Calculated properties

We ran SevenNet-l3i5 (machine-learned potential) on SnGeS2 [P4/mmm] (remark: without LO-TO splitting) and found that its top zone-centre optical mode is 133 cm^-1.
We ran GGA-PBEsol on Heusler TiCo2Al [Fm-3m] and found that its formation energy from the elements is -0.64 eV atom⁻¹. Experiment gives it a formation enthalpy of -220 kJ/mol (powder, 298 K, high-temperature direct synthesis calorimetry).
We ran r²SCAN on FeCo3Ag [Cmcm] (on the lattice of FePd3Ag) and found that its magnetic moment is 1.74 Bohr magnetons per atom.
When NiPt [Amm2] is calculated with TASK, the power reflection coefficient at 589 nm is 69.18 %, the n at 589 nm is 2.495, the optical extinction coefficient at a wavelength of 589 nm is 4.491, the n at 193 nm is 1.238 and the optical extinction coefficient at a wavelength of 193 nm is 1.661.
We ran GGA-PBEsol on Sc4Ru [R-3m] and found that its lowest q = 0 optical phonon frequency ν_opt (minus sign if imaginary) is 112.0 cm^-1, its power reflection coefficient at 589 nm is 49.88 %, its n at 589 nm is 3.577, its optical extinction coefficient at a wavelength of 589 nm is 2.757, its n at 193 nm is 0.893 and its optical extinction coefficient at a wavelength of 193 nm is 1.941.
When In4GaP4Sb [Imm2] is calculated with HSE, the theoretical direct gap Eg,dir is 0.774 eV.
We ran GGA-PBEsol on ScNb4Fe5 [P4/mmm] (+2.4% strain along [100], no Poisson relaxation) and found that its mean density of states in a window of roughly ±0.2 eV centred on EF is 0.839 states/eV per atom, its spin polarisation near the Fermi level is 63.82 %, its maximum spin magnetic moment on a single atom is 1.192 μ_B, its total energy per atom referenced to zero strain is 6.400 meV/atom and its uniaxial stress (tension positive) is 6.752 GPa.
When CoAg3Cu4 [P2/m] is calculated with SevenNet-0 (machine-learned potential), the formation energy from the elements is 0.22 eV atom⁻¹.